N2OTi3 (space group C2/m, #12)
functional: MACE-MPA-0 (machine-learned potential)
V/N: 9.8 Å³/atom

C3H3BrO2 (space group Cmc21, #36), pressure: 3 GPa
functional: vdW-DF-C09
calculated E_g: 2.77 eV

demicheleite-(Br) (bismuth thiobromide), +3.6% biaxial strain parallel to (010)
functional: r2SCAN+D3(BJ)
a: 8.532 Å
lattice parameter b: 4.006 Å
cell parameter along the c axis: 10.21 Å
mass density: 6.108 g/cm³
nearest-neighbor distance averaged over all atoms: 2.744 Å
shortest bond length from Bi to its first coordination sphere: 2.604 Å
lab value: BiSBr (Pnma): a = 8.155, b = 4.064, c = 9.86 Å (powder X-ray diffraction, on the paper's own axes); unstrained BiSBr (Pnma): density = 6.83 g/cm³ (298 K, X-ray)

ordered Sn0.2Ge0.8 (space group R-3m, #166)
functional: DFT-PBEsol
E_form: 0.06 eV atom⁻¹

cubic O3SrTa, (110) in-plane biaxial strain of +4.5%, no out-of-plane cell relaxation
functional: r2SCAN+SOC
electronic DOS in a window of about ±0.2 eV centered on the Fermi energy: 0.259 states/eV per atom
energy relative to the unstrained structure: 66.08 meV atom⁻¹
average in-plane stress (tensile positive): 16.22 GPa

bct indium metal
functional: DFT-r2SCAN
electronic DOS in a window of about ±0.2 eV centered on the Fermi energy: 0.444 states/eV per atom
mean magnitude of the group velocity on the Fermi surface: 15.57 10⁵ m/s
second-order elastic constant C11: 38.22 GPa
second-order elastic constant C12: 48.48 GPa
second-order elastic constant C13: 42.67 GPa
second-order elastic constant C33: 39.98 GPa
lab value: C11 = 45.35 GPa (bct, single crystal, 300 K), C12 = 40.06 GPa (tetragonal, single crystal, 300 K, adiabatic), C13 = 41.51 GPa (tetragonal, single crystal, 300 K, adiabatic), C33 = 45.2 GPa (body-centered tetragonal, single crystal, 298 K, adiabatic)

BFH5N (space group Cmc21, #36)
functional: HSE06+D3
R at 589 nm: 3.275 %
refractive index at 589 nm: 1.442
589 nm extinction coefficient: 0.000
refractive index at 193 nm: 1.548
193 nm extinction coefficient: 0.000

B7P4Sb3 (space group R3m, #160)
functional: DFT-PBEsol
V/N: 14.2 Å³/atom

FeTi2 (space group I4/mmm, #139), +1% biaxial strain parallel to (110)
functional: SCAN+rVV10
calculated E_g: 0.00 eV

Mg3Zn3Se5Te (space group P3m1)
functional: SevenNet-0 (machine-learned potential)
E_form: -0.93 eV atom⁻¹

1T-hafnium(IV) telluride (space group P-3m1, #164)
functional: rev-vdW-DF2
V/N: 29.8 Å³/atom

Ta6CN5 (space group Amm2)
functional: DFT-PBEsol
electronic DOS in a window of about ±0.4 eV centered on the Fermi energy: 0.126 states/eV per atom

C2FeY (space group Cc, #9)
functional: DFT (LDA)
E_form: -0.41 eV atom⁻¹

PbFCl-type gadolinium oxide chloride, ε_[001] = +1.5%, uniaxial
functional: DFT-r2SCAN
magnetic moment per atom: 2.33 μB/atom

Mo5Nb3 (space group Imm2, #44)
functional: DFT-r2SCAN
electronic DOS in a window of about ±0.2 eV centered on the Fermi energy: 0.489 states/eV per atom

CuFe3 (space group P4/mmm, #123), in the Fe3Ir lattice
functional: DFT-r2SCAN
magnetic moment per atom: 2.10 μB/atom